Calculations on Mg$_2$CdHgSe$_4$ (I$\bar{4}$) with rev-vdW-DF2 yield a volume of 28.0 Å³/atom. With PBEsol, we obtain for HfMo5 (P4/mmm) a volume of 16.1 Å³/atom. With LDA, we obtain for TiFe2Ga (Fm-3m) a volume of 11.6 Å³/atom. As measured, TiFe2Ga (Fm-3m) has a volume of 12.54 Å³/atom (diffraction). Calculations on ZrAuGa$_2$ (P4/mmm) with LDA yield a volume of 16.7 Å³/atom. With SevenNet-0 (machine-learned potential), we obtain for AgZnPO$_4$ (I$\bar{4}$) (-1.6% (001) biaxial strain) a volume of 14.7 Å³/atom. In the lab, unstrained AgZnPO4 (P21/c) shows a volume of 14.08 Å³/atom (296 K, diffraction). Calculations on Sc$_2$ZnAl (Pmma) with PBEsol yield a volume of 18.4 Å³/atom. Calculations on HfS$_2$ (R$\bar{3}$m) with r²SCAN+D3(BJ) yield a volume of 22.9 Å³/atom. Calculations on SrYSi (P4/nmm) with PBEsol yield a volume of 29.4 Å³/atom. Calculations on MgBeCd$_4$Se$_2$Te$_4$ (C2) with r2SCAN yield a volume of 30.2 Å³/atom. With r²SCAN+rVV10, we obtain for Zr$_2$MnFeRu$_4$ (I4/mmm) a volume of 15.2 Å³/atom. Calculations on TiAl$_3$ (P6$_3$/mmc) with r2SCAN yield a volume of 15.6 Å³/atom. With PBEsol, we obtain for BaSrAg$_2$As$_2$ (P$\bar{3}$m1) (remark: doubtful: it relaxed to a cell whose proportions differ from the given one's by over 8%) a volume of 25.3 Å³/atom.